Computed values

zinc-blende InP, -2.25% uniaxial strain along [001] by GW (G0W0@LDA) -> computed electronic band gap 1.19 eV; vs lab value: InP (F-43m): band gap 1.3 eV (p-type)
cubic GaSb by PBE0 -> computed electronic band gap 1.64 eV; vs lab value: band gap 0.7 eV (zincblende, 300 K)
rock-salt NaF (space group Fm-3m), -0.5% biaxial strain in the (001) plane by HSE06@PBE -> computed electronic band gap 8.49 eV; vs lab value: unstrained NaF (Fm-3m): band gap 11.0 eV
hexagonal La2O2S by PBE+D3(BJ) -> computed electronic band gap 3.09 eV
GeO2 (space group P4_2/mnm, tetragonal), on the lattice of RuO2 by PBEsol -> computed electronic band gap 0.16 eV; vs lab value: unstrained GeO2 (rutile, P42/mnm): band gap 4.68 eV (10 K, optical absorption)
zinc-blende BeSe (space group F-43m), +0.75% uniaxial strain along [111] by GW (G0W0@PBE) -> computed electronic band gap 3.73 eV; vs lab value: unstrained BeSe (F-43m): band gap 4.0 eV
SrPd2Ge2 (space group I4/mmm, tetragonal) by RPBE -> computed electronic band gap 0.00 eV; vs lab value: band gap 0 eV (a metal, no gap)
zinc-blende BeS (space group F-43m, cubic), at 12 GPa by HSE06@PBE -> computed electronic band gap 3.82 eV; vs lab value: BeS (F-43m) at ambient pressure: band gap 5.5 eV
cubic CdTe (space group F-43m, cubic), +1.5% biaxial strain in the (001) plane by HSE06 -> computed electronic band gap 1.49 eV; vs lab value: unstrained CdTe (zinc blende, F-43m): band gap 1.5 eV
ScCuS2 (space group P3m1, trigonal), +1.6% uniaxial strain along [0001], other dimensions held by B3LYP -> computed electronic band gap 2.07 eV; vs lab value: unstrained ScCuS2 (P3m1): band gap 2.05 eV (powder, diffuse reflection spectroscopy)
rock-salt BaO (space group Fm-3m, cubic), at 3 GPa by r2SCAN -> computed electronic band gap 2.24 eV; vs lab value: BaO (cubic, Fm-3m) at ambient pressure: band gap 3.8 eV (300 K)
zinc-blende SiGe (space group F-43m, cubic), +0.5% biaxial strain in the (001) plane by GW (G0W0@PBEsol) -> computed electronic band gap 0.90 eV; vs lab value: Si0.5Ge0.5 (alloy, amorphous): optical gap 1.45 eV (film, hydrogenated a-Si,Ge:H, about 50 at.% Ge, glow discharge, Tauc plot)